Calculated properties

crystal	symmetry	case	method	remark	formation energy [eV/atom]	expt.
Sc3Ir2Mg3	P-62m	-	PBEsol	-	-0.49	-
MoMnBr₅	C2/c, No. 15	-	rMS-RPBEl	doubtful: it includes the strain energy of another functional's geometry	-0.60	-
PdAu₄	Immm, No. 71	-	BEEF-vdW	-	-0.06	-
K₂TiN₂	P3̄m1, No. 164	-	r2SCAN+SOC	-	-0.53	-
RuNi₇Ge₄	P3̄m1, No. 164	-	r2SCAN+rVV10	-	-0.24	-
NaCu₂LaP₂	P3̄m1, No. 164	-	LDA	doubtful: it includes the strain energy of another functional's geometry	-0.72	-
TiNb3O8	P-3m1	-	LDA	doubtful	-2.79	-
InBP2	P3m1	-	HSE06	doubtful: it includes the strain energy of another functional's geometry	0.11	-
Ag₆CdGe	P4/mmm, No. 123	-	r2SCAN+SOC	-	0.05	-
Cu₃InSn₃Bi	Pmm2, No. 25	-	PBEsol	-	0.12	-
K3AlF6	R-3	-	HSE06	-	-3.30	K3AlF6 (I41/a): formation enthalpy = -795 kcal/mol, or -3.45 eV/atom (298 K)
Pt₅CuSi	P4/mmm, No. 123	-	SG4	-	-0.33	-
Na₆CrS₄	P6₃mc, No. 186	spins ferromagnetic	r2SCAN	-	-1.17	-
NbRuCoTi	F-43m	-	r2SCAN	not the ground state	-0.41	-
Zn7Al3	C2/m	-	PBEsol	-	0.03	-
PtAgCu₂	P2/m, No. 10	-	MACE-MPA-0 (machine-learned potential)	-	-0.01	-
Ni₂CuAl	P4/mmm, No. 123	-	WC	-	-0.41	Ni2CuAl (alloy, Pm-3m): formation enthalpy = -155.6 kJ/mol (high-temperature direct reaction calorimetry)
Co₂CuSn	Fm3̄m, No. 225	-	PBEsol	-	0.04	-
Ti₃TaCu₃	R3m, No. 160	-	r2SCAN	-	0.14	-
PbNb₂O₂F₈	P1̄, No. 2	-	rev-vdW-DF2	-	-2.98	-
Cs4BiSbO5	Cm	-	AM05	doubtful: it includes the strain energy of another functional's geometry	-1.38	-
RuIr₆Ni	P4/mmm, No. 123	-	SevenNet-0 (machine-learned potential)	-	0.02	-
MgLa₂SiS₆	R3̄, No. 148	-	SevenNet-0 (machine-learned potential)	-	-1.43	-
C₁₀H₈Br₂F₂Sb₂Pd	P1̄, No. 2	-	r2SCAN+rVV10	doubtful: it includes the strain energy of another functional's geometry	-0.04	-
Pb₃HgZnS₅	R3m, No. 160	-	PBEsol	-	-0.33	-
FeV₂Si₂	P4/mbm, No. 127	-	SevenNet-0 (machine-learned potential)	doubtful: it relaxed to a cell whose proportions differ from the given one's by over 8%	-0.49	-
Co₂Sn₃	P3̄m1, No. 164	-	OFR2	-	0.03	-
Ga₅N₂PAs₂	R3m, No. 160	-	MS0	doubtful: it includes the strain energy of another functional's geometry	-0.13	-
GeSc2Te4	I-4m2	-	PBEsol	-	-0.82	-
NbCoNiAl	P4̄3m, No. 215	-	SevenNet-l3i5 (machine-learned potential)	-	-0.47	-
MgCd3Zn2Te6	P3m1	-	HSE06	-	-0.65	-
TiNi5	C2/m	-	r2SCAN	-	-0.25	-